Calculated properties

compound, symmetry, case, observed, functional, remark, volume [Å³/atom]
Co4PdCu, Cm, -, -, MACE-MPA-0 (machine-learned potential), -, 12.0
silver aluminum sulfide, "P3m1, trigonal", [11-20] axis strained uniaxially by -0.5%, unstrained AgAlS2 (P3m1): volume 18.14 Å³/atom (diffraction), WC, -, 18.2
Si, C2/m, +3.6% biaxial strain in the (010) plane, unstrained Si (Fd-3m): volume 20.02 Å³/atom (diffraction), GGA-PBEsol, -, 22.0
CsZn4Bi2As, "P4/mmm, tetragonal", -, -, MS0, -, 27.3
MgLaLuO4, Aem2, at 6 GPa, -, GGA-PBEsol, -, 12.2
Zr3Co3Zn2Hg, "Amm2, orthorhombic", "Amm2 configuration, 50% heteroatomic pairs", -, GGA-PBEsol, -, 15.5
Y2IrPd3, "R-3m, rhombohedral", external pressure of 8 GPa, -, r²SCAN, -, 17.5
FeSbP, "Pmn2_1, orthorhombic", -, -, rSCAN, -, 16.1
CrNb2CN2, P-3m1, -, -, MACE-MPA-0 (machine-learned potential), -, 10.2
Nb4Au3, P6/mmm, -, -, SCAN+rVV10, -, 17.3
SRO, "P2_1/m, monoclinic", -, SrRuO3 (Pnma): volume 12.08 Å³/atom (diffraction), HSE, -, 12.4
Heusler FeCo2Ge, Fm-3m, +2% biaxial strain in the (001) plane, -, LDA, -, 11.0
CdTeMoO6, "P2_12_12, orthorhombic", -, "CdTeMoO6 (P-421m): volume 14.07 Å³/atom (293 K, diffraction)", rVV10, -, 14.4
SnGe4Se5, Immm, -, -, PET-OMat-S (machine-learned potential), -, 23.8
ZrNi2Ge, "P6_3/mmc, hexagonal", (0001) in-plane biaxial strain of +0.8%, -, SevenNet-0 (machine-learned potential), -, 14.7
Mg2Sn5S5Se2, "R3m, rhombohedral", (10-10) in-plane biaxial strain of -0.8%, -, GGA-PBEsol, -, 22.6
SrZnBiF, "P4/nmm, tetragonal", (001) in-plane biaxial strain of +0.5%, -, HSE, -, 23.2
γ-germanium selenide, -, -, GeSe (Pnma): volume 22.57 Å³/atom (diffraction), BEEF-vdW, doubtful: it relaxed to a cell whose proportions differ from the given one's by over 8%, 27.3
LuTiTaO6, "P-31c, trigonal", -, -, HSE, -, 12.2
MnFe3C4, "Pmm2, orthorhombic", -, -, LDA, -, 7.3
NbW2AlC2, "P6_3/mmc, hexagonal", -, -, r²SCAN, -, 12.7
ordered Sc0.75Al0.25N, "P2/m, monoclinic", -, -, SevenNet-0 (machine-learned potential), -, 10.8
In2Al4As3Bi3, P3m1, -, -, r²SCAN, -, 29.2
Pb2CdSnTe4, "Cccm, orthorhombic", -, -, GGA-PBEsol, doubtful: it relaxed to a cell whose proportions differ from the given one's by over 8%, 31.2
VNi5, "C2/m, monoclinic", -, -, MACE-MPA-0 (machine-learned potential), -, 11.2
Ru4Rh3Co, "Pm, monoclinic", -, -, MACE-MPA-0 (machine-learned potential), -, 13.6
Sr3Zn4Si2, "C2/m, monoclinic", external pressure of 1.5 GPa, -, GGA-PBEsol, -, 22.5
VPd3, "P6_3/mmc, hexagonal", -, VPd3 (I4/mmm): volume 14.34 Å³/atom (diffraction), MEAM (force field), -, 14.5
TiMo2SnS8, "P2/m, monoclinic", external pressure of 4 GPa, -, GFN1-xTB (tight binding), -, 16.2
Mn2AlB2 MAB phase, Cmmm, spins parallel, Mn2AlB2 (Cmmm): volume 9.35 Å³/atom (diffraction), GGA-PBEsol, -, 8.8
cobalt disilicide, "P6/mmm, hexagonal", -, CoSi2 (Fm-3m): volume 12.87 Å³/atom (diffraction), OFR2, -, 12.1
Zn3SiO, Imma, -, -, r²SCAN, -, 14.6